compound & symmetry & theory & result & experimental value \\
\hline
inverse perovskite SnNd3N & - & r²SCAN+rVV10 & states at the Fermi level per eV per atom of its element (Nd 5d) 0.80; states at the Fermi level per eV per atom of its element (Sn 5s) 0.019; states at the Fermi level per eV per atom of its element (Sn 5p) 0.20; states at the Fermi level per eV per atom of its element (N 2p) 0.076 & - \\
ScRuPtAl & Pmmm & r²SCAN & colour CIELAB (L*) 79; colour CIELAB (a*) 0.00; colour CIELAB (b*) 10; colour CIELAB (C*) 10 & - \\
monoclinic IrPSeS3 & C2/m & HSE & calculated band gap 2.35 eV & - \\
hexagonal AlIrPa & P-62m & r²SCAN & interband ε2 (3 eV) 16; interband ε2 (5 eV) 12 & - \\
NH4Al(BH4)4 & Fddd & r²SCAN+rVV10 & volume 8.3 Å³/atom & volume 8.94 Å³/atom (240 K, diffraction) \\
dittmarite-type KNiPO4·H2O & - & HSE & sizes of the largest moments within atomic spheres (Ni) 1.73 μB & - \\
ScPt2Cu & P4/mmm & r²SCAN & permittivity at 633 nm (ε1) -1.0; permittivity at 633 nm (ε2) 37 & - \\
orthorhombic Cu2MgP4 & Fddd & HSE & calculated band gap 0.67 eV & - \\
tetragonal Pd2Nb & I4/mmm & r²SCAN & interband ε2 (0.5 eV) 11; interband ε2 (0.75 eV) 26; interband ε2 (1 eV) 18; interband ε2 (1.25 eV) 14; interband ε2 (1.5 eV) 18; interband ε2 (2 eV) 20 & - \\
monoclinic Zr6C3N2 & C2/m & r²SCAN & elastic constant (C11) 396 GPa; elastic constant (C12) 106 GPa; elastic constant (C13) 108 GPa; elastic constant (C22) 399 GPa; elastic constant (C23) 110 GPa; elastic constant (C33) 393 GPa & - \\
Fe2Pt3 & Fdd2 & r²SCAN & mean Bader basin volume (Fe) 9.9 Å³; mean Bader basin volume (Pt) 17.5 Å³ & - \\
orthorhombic CuCsO2 & Cmcm & r²SCAN & electron density of states mass 7.7 m_e; effective density of conduction states at 300 K 5.3e+20 per cm³; distance to the next conduction band 0.00 eV; hole mass 2.9 m_e; hole density of states mass 7.3 m_e; effective density of valence states at 300 K 5e+20 per cm³ & - \\